First-principles data

optB88-vdW gives Cu (space group Fm-3m) a density of states within about 0.2 eV of the Fermi level of 0.296 states/eV per atom, a mean Fermi velocity of 11.18 10⁵ m/s, a shear modulus (Hill average) of 47.66 GPa, a Young's modulus (Hill average) of 128.4 GPa, an elastic constant C11 of 174.1 GPa and an elastic constant C12 of 123.3 GPa. When it is measured, the shear modulus is 48 GPa (fcc), the Young's modulus is 124 GPa (wire), the C11 is 170 GPa (single crystal, 300 K, ultrasonic pulse-echo) and the C12 is 122 GPa (cubic, single crystal, 298 K, adiabatic).
LDA predicts that C49-titanium disilicide (+1% uniaxial strain along [010]) has a density of states within about 0.2 eV of the Fermi level of 0.267 states/eV per atom.
PBE gives PtNiGeSi (space group P21/m) (-0.75% biaxial strain in the (100) plane) a density of states within about 0.2 eV of the Fermi level of 0.338 states/eV per atom, an energy relative to the unstrained cell of 1.005 meV/atom and a mean in-plane stress, positive in tension of -1.444 GPa.
PBE predicts that ZrWC (space group P3m1) (-1.5% biaxial strain in the (11-20) plane) has a density of states within about 0.2 eV of the Fermi level of 0.547 states/eV per atom, a mean Fermi velocity of 2.207 10⁵ m/s, an energy relative to the unstrained cell of 9.282 meV/atom and a mean in-plane stress, positive in tension of -6.641 GPa.